Computed values

formula	space group	system	theory	volume per atom [Å³ per atom]	experimental value
LaSH	P-6m2	at 6 GPa	hybrid DFT (HSE06)	17.0	-
MgIn2S4	P63mc	+0.5% uniaxial strain parallel to [1-100]	rev-vdW-DF2	23.8	unstrained MgIn2S4 (Fd-3m): volume 21.80 Å³/atom (diffraction)
ordered LaP0.25Sb0.25As0.5	Cmmm	(001) biaxial strain, ε = -1.5%	DFT (PBEsol)	28.7	-
CaNiSn	P4/nmm	-	DFT (PBEsol)	21.8	-
Rb2MgBr2Cl2	I4/mmm	-	DFT (PBEsol)	30.1	-
TiNbNi2Cu2	P-3m1	-	DFT (r2SCAN)	12.9	-
SrAu2SnSe4	I222	at 4 GPa	DFT (PBEsol)	24.3	-
Ag3PS4	I-42m	-	DFT (PBEsol)	20.8	Ag3PS4 (Pmn21): volume 21.32 Å³/atom (diffraction)
ordered In0.75Ga0.25Bi	R-3m	-	DFT (r2SCAN)	29.5	-
VSn2PtS8	P-3m1	FM state	r²SCAN+rVV10	20.7	-
ordered Sn0.0625Ge0.875Si0.0625	R3m	-	PET-MAD-S 1.6 (machine-learned potential)	23.5	-
CuAu-I-type RhMn	-	-	DFT (LDA)	12.0	volume 13.75 Å³/atom (diffraction)